- HgTe, thin film exposing the (110) face, thickness: approx. 7 Å: DFT (r2SCAN) VBM depth below vacuum 5.16 eV
- Hf2SnS6 in #12, two-dimensional (2D) nanosheet, 2 layers thick: DFT (r2SCAN) VBM depth below vacuum 6.90 eV
- Hf2TiSnS8 in Cm, sheet, 2 layers: DFT (r2SCAN) (remark: doubtful) VBM depth below vacuum 6.59 eV
- ordered GeS0.5Te0.5 in #8, (010) face, 6.0 Å thick film: HSE06@PBE VBM depth below vacuum 4.99 eV
- pyrite PdSe2, (010) face, 6.4 Å thick film: DFT (r2SCAN) VBM depth below vacuum 5.29 eV
- beta-TaNO in P21/c, (001) surface, 5.2 Å film: PBE0@PBE VBM depth below vacuum 7.49 eV
- InSe in R3m, sheet, 1 layer: TPSS VBM depth below vacuum 6.07 eV
- ordered GeS0.5Se0.5 in #26, two-dimensional (2D) nanosheet, 1L: r2SCAN+rVV10 VBM depth below vacuum 4.77 eV; vs lab value: GeS0.5Se0.5 (alloy, Pnma): ionisation energy = 5.6 eV (XPS)